Computed values

KI (Fm3̄m, cubic) | LAK | lattice constant a: 7.049 Å; vs lab value: a = 7.05 Å (298 K)
Ti4Ni2O (Fd-3m) | r2SCAN+D3 | lattice constant a: 11.212 Å; vs lab value: a = 11.3 Å (E9_3)
SbAs (R3m, rhombohedral) | r2SCAN0 | lattice constant a: 4.002 Å | cell parameter along the c axis: 11.599 Å; vs lab value: a = 4.066, c = 10.889 Å (single crystal, 295 K, single-crystal X-ray diffraction)
Sr₂ZnSn₂OS₆ (P4̄2₁m, tetragonal) | PBE | lattice constant a: 9.779 Å | cell parameter along the c axis: 6.411 Å; vs lab value: a = 9.664, c = 6.33 Å (tetragonal)
Rb₂Zn₃(SeO₃)₄ (P2₁/c, monoclinic) | HSE06 | lattice constant a: 14.175 Å | lattice parameter b: 7.256 Å | cell parameter along the c axis: 15.082 Å | unit cell parameter beta: 95.15 deg
KCl | PBEsol | lattice constant a: 6.243 Å; vs lab value: a = 6.293 Å (sylvite, rock salt, 298 K, X-ray diffraction)
Tl₂CdSnSe₄ (I4̄2m, tetragonal) | r2SCAN+D3 | lattice constant a: 8.062 Å | cell parameter along the c axis: 6.889 Å; vs lab value: a = 8.049, c = 6.857 Å (polycrystal, powder X-ray diffraction)
demicheleite-(I) (BiSI) (Pnma, orthorhombic) | r2SCAN | lattice constant a: 8.746 Å | cell parameter along the c axis: 10.715 Å; vs lab value: a = 8.513, b = 4.176, c = 10.262 Å (powder X-ray diffraction, on the paper's own axes)
szomolnokite (FeSO4·H2O) (C2/c) | r2SCAN+U | lattice constant a: 6.983 Å | lattice parameter b: 7.675 Å | cell parameter along the c axis: 7.635 Å | unit cell parameter beta: 116.04 deg; vs lab value: a = 7.086, b = 7.55 Å (295 K, synchrotron powder X-ray diffraction, on the paper's own axes)
Pt₅Se₄ (P2₁/c, monoclinic) | rVV10 | lattice constant a: 6.752 Å | lattice parameter b: 4.742 Å | cell parameter along the c axis: 11.456 Å | unit cell parameter beta: 101.50 deg; vs lab value: a = 6.577, b = 4.61, c = 11.122 Å (X-ray diffraction, on the paper's own axes)
IrSb₃ (Im3̄, cubic) | PBEsol | lattice constant a: 9.277 Å; vs lab value: a = 9.253 Å (skutterudite, 298 K)
α-BaZn2As2 (Pnma) | BLYP | lattice constant a: 10.461 Å | lattice parameter b: 4.372 Å | cell parameter along the c axis: 11.178 Å; vs lab value: a = 10.01, b = 4.246, c = 10.91 Å (diffraction, on the paper's own axes)